| compound | space group | system | method | remark | result | lab value |
|---|---|---|---|---|---|---|
| Cd2SSe | Pmmn | - | HSE06 | - | computed band gap 0.65 eV | - |
| Na6OTe2(10-10) surface | P-3m1, No. 164 | 17.6 Å thick layer | r²SCAN+D4 | - | surface energy 0.46 J/m2 | - |
| Sn2ZnCd3O8 | Pm, No. 6 | neutral Sn vacancy (V_Sn) (site 1 of 2), relative to the pure elements, supercell of 28 atoms | r²SCAN+D3(BJ) | - | defect formation enthalpy ΔHf 11.35 eV | - |
| PdTi | - | (010)-oriented film, ~11 Å thick, indexed on the ordered crystal's axes, outermost Pd replaced by Ni | PBEsol | - | D(E) averaged from about 0.2 eV below to about 0.2 eV above EF 1.304 states/eV per atom | - |
| V2Ta3C5 | I4/mmm, No. 139 | - | r²SCAN+SOC | - | D(E) averaged from about 0.2 eV below to about 0.2 eV above EF 0.488 states/eV per atom | - |
| Al2GaPSb2 | P1, No. 1 | Ge atom occupying a Sb lattice site (Ge_Sb) (site 2 of 4), 1 out of 8 | PBEsol | - | computed energy separation between the highest filled and lowest empty states 0.000 eV | - |
| Ag3RbSe2 | C2/m, No. 12 | - | PBEsol | - | atomic volume 23.9 Å³ per atom | volume 24.75 Å³/atom (diffraction) |
| NiPt2Ti3Ge3 | Imm2, No. 44 | - | r2SCAN | - | unit cell dimension a 4.124 angstrom; b-axis lattice constant 12.37 angstrom; unit cell dimension c 5.874 angstrom | - |
| GaNi3Te2 | P63/mmc, No. 194 | free-standing 2D crystal, 2-layer slab | r²SCAN+D3(BJ) | - | D(E) averaged from about 0.2 eV below to about 0.2 eV above EF 0.586 states/eV per atom | - |
| AlZnAsSe(11-20) surface | R3m, No. 160 | 6.0 Å thick layer | TASK | - | ionization energy 5.77 eV | - |
| ScPd2In7 | I4/mmm | (100) surface, 9.0 Å film | r2SCAN | doubtful | D(E) averaged from about 0.2 eV below to about 0.2 eV above EF 0.574 states/eV per atom | - |
| PtNi3 | R-3m | (11-20) surface, 5.2 Å film | r2SCAN | doubtful: the cell isn't fully relaxed | computed band gap 0.00 eV | - |